DFT results

compound & space group & system & method & remark & result & experiment \\
\hline
SnSi4 & I41/amd & - & DFT (LDA) & - & mean atomic volume 22.2 Å³/atom & - \\
Mo₂IrCu₂Pt₃ & Pmm2 & - & DFT-HSE06 & - & mean atomic volume 14.3 Å³/atom & - \\
ordered BaZn₀.₅Mg₀.₅ & Imm2 & - & r2SCAN+SOC & doubtful: it includes the strain energy of another functional's geometry & enthalpy of formation -0.08 eV atom⁻¹ & - \\
Cr & Fm3̄m & - & DFT-r2SCAN & - & near-Fermi-level density of states (DOS, window half-width ≈ 0.2 eV) 1.703 states/eV per atom; Fermi-surface average of vF 3.287 10⁵ m/s; E − E_bcc 460.5 meV per atom & - \\
Hf₄CoNi₃Ge₄ & I4̄2m & biaxially strained by -1% in the (001) plane & PET-OMat-S (machine-learned potential) & - & elastic strain energy 1.853 meV per atom; mean biaxial stress (tension positive) -1.981 GPa & - \\
Zr₃Pd₂Si₃ & Cmcm & - & MS0 & doubtful: it includes the strain energy of another functional's geometry & enthalpy of formation -0.95 eV atom⁻¹ & - \\
TaTi₅ & P6/mmm & - & DFT-PBEsol & - & enthalpy of formation 0.03 eV atom⁻¹ & - \\
Pb₂SiS₄ & Ama2 & - & DFT-HSE06 & doubtful: it includes the strain energy of another functional's geometry & enthalpy of formation -0.65 eV atom⁻¹ & - \\
NiGe₂ & Cmce & biaxially strained by -1% in the (010) plane & DFT-r2SCAN & doubtful & elastic strain energy 2.284 meV per atom & - \\
FeCuSe₃ & R3̄ & - & HSEsol & - & calculated E_gap 0.00 eV & - \\
CdNi2Br6 & P-31m & - & rVV10 & - & mean atomic volume 25.9 Å³/atom & - \\
wurtzite-stannite Cu₂CdGeS₄ & - & - & DFT-r2SCAN & - & mean atomic volume 19.8 Å³/atom & volume 19.85 Å³/atom (diffraction) \\